Q: What does PET-MAD-S 1.6 (machine-learned potential) give for Ta2TiMo5 (No. 139)?
A: The formation energy from the elements is -0.16 eV per atom.

Task: estimate the LDA result for In5AlSb3As3 (No. 156).
Answer: average volume per atom 29.4 Å^3/atom

Task: estimate the PBEsol+DMFT result for SnTaMoS6 (No. 156).
Answer: largest paramagnetic-state d-shell local moment at long times 0.255 Bohr magnetons, instantaneous d-shell moment (maximum over sites) 1.856 Bohr magnetons and quasiparticle mass enhancement factor m*/m_b 1.084

Task: estimate the HSEsol result for FeCo4Pt6Mn (Pmm2).
Answer: DOS within ~0.4 eV of E_F 0.383 states/eV per atom, spin polarization near E_F -38.43 % and largest local spin magnetic moment μ_spin 4.196 Bohr magnetons

Task: estimate the PBEsol result for Hf2ZrSiSe8 (No. 111).
Answer: formation energy from the elements -0.92 eV per atom

Task: estimate the PBEsol result for V4CuNi3 (No. 42).
Answer: DOS within ~0.2 eV of E_F 1.124 states/eV per atom

Task: estimate the PBEsol result for AgCu2S2O10 (No. 12) (-3% strain applied along the [010] axis) (remark: doubtful: two programs disagree under PBEsol).
Answer: optical reflectance for 589 nm light 11.47 %

Q: What does HSE06 give for FePdNi6 (P4/mmm)?
A: The magnetic moment per atom is 1.07 μB/atom.

Q: What does rev-vdW-DF2 give for Sn2Ta2S5Se3 (No. 156) (at p = 3 GPa)?
A: The DOS within ~0.4 eV of E_F is 0.327 states/eV per atom.

Experiment gives Ir (Fm-3m) a C44 of 256 GPa (single crystal, 300 K), a Poisson's ratio of 0.26, a longitudinal speed of sound of 5.444 km/s (298 K, quasi-isotropic), a transverse speed of sound of 3050 m/s (fcc) and a Debye temperature of 420 K (cubic).
Task: estimate the r2SCAN result for fcc Ir (Fm-3m).
Answer: elastic modulus C44 276.5 GPa, Voigt-Reuss-Hill Poisson ratio ν_VRH 0.239, longitudinal sound speed in the polycrystalline material 5.591 km/s, transverse elastic wave velocity in the polycrystal 3.275 km/s and elastic Debye temperature θ_D 445.4 K

Q: What does GAM give for Nb4P5 (No. 87) ((001)-plane biaxial strain: +1%)?
A: The average volume per atom is 16.2 Å^3/atom.

When unstrained VRh3 (Pm-3m) is measured, the volume is 13.55 Å³/atom (diffraction).
Task: estimate the vdW-DF-C09 result for L12 VRh3 ((001)-plane biaxial strain: +0.8%).
Answer: average volume per atom 13.4 Å^3/atom

Task: estimate the HSE06 result for Ba3Ga2O6 (I4/mmm) (at 20 GPa).
Answer: calculated bandgap 2.97 eV

Q: What does rMS-RPBEl give for Zr4CrMn3 (No. 123)?
A: The calculated bandgap is 0.00 eV.

Task: estimate the DD-PBE0 result for C20H46N2O2Zn2 (No. 2).
Answer: calculated bandgap 7.13 eV

Task: estimate the GLLB-SC result for KAuCdS2 (P2/c).
Answer: hole effective mass m_h* harmonically averaged over directions 1.091 mₑ